Calculated properties

## Cu₂HgSnSe₃Te (No. 8), -1.5% biaxial strain in the (010) plane
MS-PBEl results
DOS within ~0.2 eV of EF: 0.081 states/eV per atom

## AuCu₄Ag (No. 216), on the lattice of AuCu4In
r2SCAN+SOC results
DOS within ~0.2 eV of EF: 0.315 states/eV per atom

## SrMnGe (P4/nmm)
DFT-PBEsol results
DOS within ~0.2 eV of EF: 0.674 states/eV per atom
electron spin polarization in an energy window around EF: -32.64 %
highest spin moment of any atom: 2.293 μB
measured: ordered moment 3.29 μB (for Mn, at a low temperature, by neutron diffraction)

## HfNbVN₃ (No. 8)
DFT-PBEsol results
DOS within ~0.2 eV of EF: 0.548 states/eV per atom
arithmetic mean of the Voigt and Reuss shear moduli: 184.7 GPa
isotropic Young's modulus in the Voigt–Reuss–Hill (VRH) scheme: 459.9 GPa
direction-averaged Drude plasma frequency: 2.952 eV
orientation-averaged ρλ product: 15.54 10⁻¹⁶ Ω m²
isotropic Poisson ratio (VRH): 0.245